cesium manganese hydride Cs₃MnH₅ (I4/mcm) by r2SCAN meta-GGA -> volume 24 Å³ per atom
lanthanum plutonium sulfide La₂PuS₃ (P3̄m1) by r2SCAN meta-GGA -> volume 25 Å³ per atom
scandium oxide Sc₂₀O₁₉ (I4/m) by r2SCAN meta-GGA -> volume 11 Å³ per atom
K₂ZrI₄Cl₂ (C2/m) by r2SCAN+rVV10 -> volume 36 Å³ per atom
lithium terbium thulium selenide Li₃Tb₂TmSe₆ (C2/m) by r2SCAN meta-GGA -> volume 23 Å³ per atom
BaCa₂MgPt intermetallic (P4/mmm) by r2SCAN meta-GGA -> volume 34 Å³ per atom
C5H9N3 (P21/c) by r2SCAN+rVV10 -> volume 7 Å³ per atom; vs observed: volume = 7.97 Å³/atom (213 K, diffraction)
HfTaCAs (P3̄m1) by r2SCAN meta-GGA -> volume 15 Å³ per atom
Na2U3Po6 (C2/m) by r2SCAN+rVV10 -> volume 37 Å³ per atom
radium chloride RaCl₂ (Fm3̄m) by r2SCAN+rVV10 -> volume 35 Å³ per atom
lithium lead cadmium oxide Li₂PbCdO₄ (I4̄2m) by r2SCAN meta-GGA -> volume 13 Å³ per atom
MgC₂O₄ (P2₁/c) by r2SCAN meta-GGA -> volume 10 Å³ per atom